DFT-PBE gives Al replacing Si (Al_Si) (site 2 of 2) in ordered MgSn0.25Si0.75N2 (space group C2) (site fraction 1/6) a ΔE_sub of 1.82 eV. DFT (LDA) predicts that ordered Al0.25In0.5Ga0.25Te (space group I222) (remark: doubtful: it includes the strain energy of another functional's geometry) has an E_f of -0.15 eV per atom. RPBE+D3 gives the (11-20) surface of CdSiCS (space group P3m1) (film thickness 10.0 Å) (remark: doubtful: it includes the strain energy of another functional's geometry) a surface energy of 0.44 J/m^2. PET-OMat-S (machine-learned potential) predicts that the (101) surface of tetragonal WSi2 (space group I4/mmm) (5.9 Å film) has a surface energy of 2.14 J/m^2. DFT-PBE predicts that Ag replacing Pd (Ag_Pd) in C15 Laves phase Pd2Ba (space group Fd-3m) (site fraction 1/16) (remark: doubtful) has an electronic density of states near the Fermi level (within about 0.4 eV) of 0.337 states/eV per atom. DFT-PBEsol predicts that wolframite-type NbScO4 (space group P2/c) has an E_f of -3.20 eV per atom. HSE06@PBE gives the (100) surface of GaTlSe2 (space group I4/mcm) (film thickness 7.8 Å) a valence band maximum below the vacuum level of 6.11 eV. Experiment gives SnO (P4/nmm) an electron affinity of 3.8 eV (printed film about 4 nm thick, UPS). HSE06@PBE gives a nanosheet of SnO (space group Pbcm) (2-layer) an EA of 2.86 eV. DFT (r2SCAN) predicts that the (11-20) surface of Ga2CS (space group R3m) (film thickness 10.5 Å) (remark: doubtful: it includes the strain energy of another functional's geometry) has a surface energy of 1.10 J/m^2. DFT (r2SCAN) gives the (010) surface of ordered Ta0.5Nb0.5WO4 (space group Cmm2) (film thickness 10.5 Å) (remark: doubtful: it includes the strain energy of another functional's geometry) a surface energy of 1.65 J/m^2. DFT-PBE gives Fe2Si (space group P-3m1) a net magnetic moment μ of 0.67 Bohr magnetons per atom. DFT-PBE gives Ba2SrTi3O9 (space group P-3m1) an average volume per atom of 12.7 Å3/atom. DFT-PBEsol gives a neutral P interstitial (P_i) in MgKP (space group P4/nmm) (simulation box of 24 atoms) (remark: doubtful) a net spin magnetisation per cell of 0.110 μ_B and a maximum local spin moment of 0.013 μ_B. MACE-MPA-0 (machine-learned potential) gives a neutral missing O atom (V_O) (site 1 of 5) in ordered KTa0.5Nb0.5O3 (space group Pm) (supercell size: 30 atoms, reference: pure elements) a ΔEf of 5.19 eV. GFN1-xTB (tight binding) gives S substituting for Se (site 2 of 4) in NbW3Se8 (space group P-6m2) (1 in 24) an electronic density of states near the Fermi level (within about 0.4 eV) of 0.332 states/eV per atom. DFT-PBEsol gives Nb replacing W (Nb_W) (site 1 of 2) in WSiC2 (space group P3m1) (site fraction 1/8) a cell length a of 3.111 Å, a c lattice constant of 11.02 Å, a ⟨d⟩ from the doped site to its 4 NNs of 2.094 Å and an atomic volume change ΔΩ/Ω0 of 0.775 %. DFT-PBE predicts that Co substituting for Ni (next to 4 Ni and 8 Zn) in Ni5AuZn6 (space group Pmmm) (1 in 10) has an electronic density of states near the Fermi level (within about 0.4 eV) of 0.404 states/eV per atom. DFT-PBEsol gives the (010) surface of ordered InAs0.5Sb0.5 (space group Cm) (film thickness 11.4 Å) an electronic density of states near the Fermi level (within about 0.2 eV) of 0.443 states/eV per atom. HSE03 gives neutral Ge on the Si site (Ge_Si) (site 1 of 2) in ordered SnGe0.5Si1.5N4 (space group C2) (simulation box of 28 atoms) a theoretical largest gap near EF of 2.771 eV and a theoretical E_gap (HOMO-LUMO) of 2.771 eV. Measurements on AgP2BiSe6 (R-3) find a = 6.652, c = 39.615 Å (single crystal, 298 K, single-crystal X-ray diffraction). PBE+D3(BJ) predicts that AgP2BiSe6 (space group R-3) has a cell length a of 6.638 Å, a c lattice constant of 38.91 Å, a density of 5.721 g/cm³, an average nearest-neighbor distance of 2.336 Å and a mean interlayer distance of 6.486 Å. DFT (r2SCAN) predicts that a sheet of GeAsSe has a valence band maximum below the vacuum level of 5.93 eV. Experimentally, Y (P63/mmc) has a work function of 3.23 eV. DFT (r2SCAN) predicts that the (10-10) surface of hexagonal close-packed Y (film thickness 9.3 Å) has an electron work function of 3.42 eV. r²SCAN+rVV10 gives the (10-10) surface of AlInO3 (space group P6_3/mmc) (film thickness 5.6 Å) an EA of 4.13 eV. DFT-PBEsol gives the (001) surface of cristobalite-type GeO2 (space group P4_12_12) (film thickness 9.1 Å) a valence band maximum below the vacuum level of 8.13 eV. DFT-PBEsol predicts that Co substituting for Ir in IrCuAl2 (space group P63mc) (1 in 8) has an electronic density of states near the Fermi level (within about 0.4 eV) of 0.427 states/eV per atom. As measured, bulk SnTe (NaCl type, Fm-3m) has a band gap of 0.18 eV (300 K). DFT-PBE predicts that the (001) surface of rock-salt SnTe (film thickness 9.6 Å) has a theoretical band-gap energy of 0.31 eV. DFT-PBE gives ordered InAs0.75P0.25 (space group P-43m) a cell length a of 6.117 Å. rVV10 predicts that AlBN2 (space group Amm2) (remark: doubtful: the cell and its end members may not have kept one structure) has an E_mix (ref. BN and AlN, both P-6m2) of 200.8 meV/atom. DFT-PBE predicts that a neutral missing Si atom (V_Si) (site 1 of 2) in MoSiC2 (space group P3m1) (supercell size: 32 atoms, reference: pure elements) has a ΔEf of 5.68 eV. DFT-PBEsol gives W3Ta3C5 (space group Cm) an electronic density of states near the Fermi level (within about 0.4 eV) of 0.394 states/eV per atom. WC predicts that the (100) surface of InAg (space group C2/m) (film thickness 12.0 Å) (remark: doubtful) has an electronic density of states near the Fermi level (within about 0.2 eV) of 0.346 states/eV per atom. DFT (LDA) gives Hg3Zn5S8 (space group Pm) a mean separation ⟨d⟩ between mercury and its 4 closest neighbors of 2.496 Å.